Calculated properties

1. Os2P2NCl (Pc): HSE06@PBE computed smallest direct gap 1.146 eV
2. Ge4SSeTe2 (Cm), (010) surface, 4.0 Å film: DFT-PBEsol computed smallest direct gap 0.742 eV
3. 3R-molybdenum disulfide (No. 160), 2D sheet, 2 layers: DFT-PBEsol computed smallest direct gap 1.683 eV
4. RbNaHI (No. 99), (110) face, 12.3 Å film: HSE06@PBE computed smallest direct gap 4.217 eV
5. rutile germanium dioxide (No. 136), (100) face, 17.7 Å film: HSE06@PBE computed smallest direct gap 3.647 eV [expt.: bulk GeO2 (rutile, P42/mnm): band gap = 4.68 eV (10 K, optical absorption)]
6. AlPO4 (P21), (001) surface, 4.5 Å film: PBE0@PBE computed smallest direct gap 8.155 eV
7. CsBSe3 (P21/c): PBE0@PBE computed smallest direct gap 3.427 eV
8. ZnSiCS (No. 160), (11-20) face, 9.9 Å film: PBE+D3(BJ) computed smallest direct gap 1.256 eV
9. Cu3In2AlO6 (C2/m), (100) surface, 15.2 Å film: RPBE computed smallest direct gap 0.724 eV
10. NbSeSBr2 (No. 12), 2D sheet, 1 layer: PBE+D3(BJ) computed smallest direct gap 1.149 eV
11. Ga2AlSb3 (No. 156), (11-20) face, 4.4 Å film: HSE06@PBE computed smallest direct gap 1.871 eV
12. cuprite-type silver oxide, (111) face, 5.4 Å film: DFT-HSE06 computed smallest direct gap 1.657 eV [expt.: bulk Ag2O (Pn-3m): band gap = 1.4 eV (direct, approximate)]
13. wurtzite MgTe (P63mc), (10-10) surface, 4.0 Å film: LAK computed smallest direct gap 3.409 eV [expt.: bulk MgTe (β, wurtzite, P63mc): band gap = 3.49 eV (direct)]
14. Al5P3As2 (Imm2), (010) surface, 9.8 Å film: HSE06@PBE computed smallest direct gap 1.913 eV
15. cadmium chloride (CdCl2) (No. 166), 2D sheet, 4 layers: WC computed smallest direct gap 3.503 eV [expt.: bulk CdCl2 (R-3m): band gap = 6.4 eV (single crystal, near-normal-incidence reflectance)]
16. rock-salt KCl (Fm-3m), (001) surface, 6.2 Å film: PBE0@PBE computed smallest direct gap 6.950 eV [expt.: bulk KCl (Fm-3m): band gap = 8.69 eV (ambient conditions)]
17. wurtzite boron phosphide (No. 186), (11-20) face, 14.4 Å film: HSE06@PBE computed smallest direct gap 2.002 eV [expt.: BP (F-43m): smallest direct gap = 4.25 eV (film, photo- and electroreflectance)]
18. ScAl3N4 (P3m1): DFT-PBEsol computed smallest direct gap 2.988 eV
19. barium hexafluorogermanate (BaGeF6) (No. 166): vdW-DF-cx computed smallest direct gap 5.607 eV
20. MgCd2Te3 (No. 44), (010) face, 13.7 Å film: r2SCAN+rVV10 computed smallest direct gap 2.088 eV
21. Ba2ZnMoO6 (Fm-3m), (110) surface, 8.7 Å film: DFT-PBE computed smallest direct gap 1.632 eV
22. gamma-In2S3 (P-3m1), sheet, 2 layers: HSE06@PBE computed smallest direct gap 1.756 eV [expt.: bulk In2S3 (β, tetragonal, spinel type, I41/amd): smallest direct gap = 2.03 eV]
23. diindium pentatelluride (In2Te5) (No. 36), 2D sheet, 2 layers: DFT (LDA) computed smallest direct gap 1.058 eV
24. MgPbSSe (No. 160): HSE06@PBE computed smallest direct gap 1.663 eV
25. 2H-tin disulfide (No. 164), 2D sheet, 1 layer: r2SCAN+D3(BJ) computed smallest direct gap 2.229 eV [expt.: bulk SnS2 (P-3m1): smallest direct gap = 2.88 eV (optical measurement)]
26. wurtzite AlP (P63mc), (10-10) surface, 6.7 Å film: HSE06@PBE computed smallest direct gap 2.937 eV [expt.: bulk AlP (F-43m): smallest direct gap = 3.55 eV (300 K)]
27. ordered Mg0.5Zn0.5Te (No. 156): HSE06@PBE computed smallest direct gap 2.077 eV
28. ordered Mg0.5Zn0.5O (No. 156): DFT-HSE06 computed smallest direct gap 3.517 eV [expt.: Mg0.5Zn0.5O (alloy, P63mc): band gap = 4.5 eV (film)]
29. ordered Sn0.25Si0.75C (No. 156), (11-20) face, 8.1 Å film: DFT (LDA) computed smallest direct gap 0.282 eV
30. HfSiC2 (No. 156), (11-20) face, 5.0 Å film: HSE06@PBE computed smallest direct gap 1.351 eV
31. hexagonal tungsten disilicide (No. 181): PBE0 computed smallest direct gap 1.756 eV
32. BiSbSTe2 (No. 160), 2D sheet, 2 layers: DFT-HSE06 computed smallest direct gap 0.810 eV